Computed values

[rSCAN] Mn3CuAu2Sn2 [Amm2], +2% uniaxial strain along [100]: density of states within about 0.2 eV of the Fermi level = 0.510 states/eV per atom, spin polarisation near the Fermi level = -41.46 %, largest spin moment on one atom = 3.782 μB
[PBE] Pt [Fm-3m]: density of states within about 0.2 eV of the Fermi level = 1.893 states/eV per atom, mean Fermi velocity = 4.093 10⁵ m/s, shear modulus (Hill average) = 56.84 GPa, Young's modulus (Hill average) = 158.6 GPa, elastic constant C11 = 312.6 GPa, elastic constant C12 = 222.7 GPa; vs lab value: shear modulus = 61 GPa (fcc), Young's modulus = 169 GPa (resonance), C11 = 346.7 GPa (fcc, 298 K), C12 = 254 GPa (extrapolated to 0 K)
[PBEsol] AgAu2In3 [P3m1], on the lattice of CuAu2In3: density of states within about 0.2 eV of the Fermi level = 0.344 states/eV per atom
[PBE+D3(BJ)] Cu3CSe [Pmmm], +0.5% uniaxial strain along [100]: density of states within about 0.2 eV of the Fermi level = 0.748 states/eV per atom
[PBE] L12 Ni3Mn [Pm-3m]: density of states within about 0.2 eV of the Fermi level = 1.008 states/eV per atom, mean Fermi velocity = 2.389 10⁵ m/s, spin polarisation near the Fermi level = 0.69 %, largest spin moment on one atom = 3.241 μB, Drude plasma energy (mean over directions) = 5.147 eV, resistivity times mean free path, ρλ (mean over directions) = 7.960 10⁻¹⁶ Ω m²; vs lab value: ordered moment = 3.5 μB (for Mn, roughly)
[LDA] δ-niobium nitride: density of states within about 0.2 eV of the Fermi level = 0.440 states/eV per atom, mean Fermi velocity = 8.763 10⁵ m/s
[PBEsol] MgIn2As2 [R-3m]: density of states within about 0.2 eV of the Fermi level = 0.114 states/eV per atom
[r2SCAN+D3(BJ)] MoReS2Se2 [P-6m2], +1.5% biaxial strain in the (0001) plane: density of states within about 0.2 eV of the Fermi level = 0.598 states/eV per atom, energy relative to the unstrained cell = 4.301 meV/atom, mean in-plane stress, positive in tension = 1.951 GPa
[PBE] Au5Sn [R32], on the lattice of Au5Ga: density of states within about 0.2 eV of the Fermi level = 0.267 states/eV per atom
[rSCAN] Hf2TiC3 [I4/mmm]: density of states within about 0.2 eV of the Fermi level = 0.123 states/eV per atom
[PBEsol] Zr2FePt3 [R-3m]: density of states within about 0.2 eV of the Fermi level = 1.025 states/eV per atom, spin polarisation near the Fermi level = -41.68 %, largest spin moment on one atom = 2.318 μB
[PBE] rock-salt HfC [Fm-3m], at 10 GPa: density of states within about 0.2 eV of the Fermi level = 0.133 states/eV per atom